PET-MAD-S 1.6 (machine-learned potential) run on CdHgZn2Te4 in P-42m finished: volume = 31.8 Å³ per atom
r2SCAN run on Ca2BeN2 in I4/mmm finished: volume = 14.5 Å³ per atom
PET-OMat-S (machine-learned potential) run on TiTa2Mo in Fm-3m finished: volume = 17.2 Å³ per atom
r2SCAN run on ScAl3N4 in Pm finished: volume = 11.3 Å³ per atom
TM run on CuNb2Sb3 in P-4m2, -1.5% [001] uniaxial strain finished: volume = 19.1 Å³ per atom
HSE12s run on Heusler ScCu2In, +2% equibiaxial strain in (001) finished: volume = 16.8 Å³ per atom [expt.: unstrained ScCu2In (Fm-3m): volume = 16.09 Å³/atom (diffraction)]
r2SCAN run on Nb4B2SnSb in P-6m2 finished: volume = 16.5 Å³ per atom
HSE06 run on CsK3BeBi2 in R3m finished: volume = 45.3 Å³ per atom
r2SCAN run on ZnAl2Se4 in I-42m, -2% biaxial strain in the (110) plane finished: volume = 23.3 Å³ per atom [expt.: unstrained ZnAl2Se4 (I-4): volume = 23.58 Å³/atom (diffraction)]
PET-MAD-S 1.6 (machine-learned potential) run on BaCaLi2Zn2 in P-3m1 finished: volume = 27.0 Å³ per atom
PBEsol run on AlIn3Te4 in Pm-3m finished: volume = 28.0 Å³ per atom
LDA run on ScAgZn2 in Fm-3m finished: volume = 15.4 Å³ per atom
PET-OMAD-S (machine-learned potential) run on Mg2Y2LuIn in P-3m1, -1.5% equibiaxial strain in (0001) finished: volume = 24.8 Å³ per atom
SevenNet-l3i5 (machine-learned potential) run on AgNi2AlO4 in I-42m, +2.4% equibiaxial strain in (110) finished: volume = 12.8 Å³ per atom
HISS run on Sc4In2AsTe in Cmmm finished: volume = 24.2 Å³ per atom
SevenNet-0 (machine-learned potential) run on NaPbIrH6 in F-43m finished: volume = 11.0 Å³ per atom